First-principles data

[HSE06] Na2ZnGeO4 in Pc: V/N = 13.4 A^3/atom [observed: volume = 13.26 Å³/atom (diffraction)]
[r²SCAN+rVV10] rhombohedral Sn5Te6 in No. 166: theoretical E_gap = 0.00 eV
[r2SCAN] triclinic RuTa8Ti7C16 (1-31) in No. 2: WF = 3.77 eV
[r2SCAN] stannite-type GaZn2CuS4: V/N = 19.1 A^3/atom [observed: volume = 19.03 Å³/atom (299 K, diffraction)]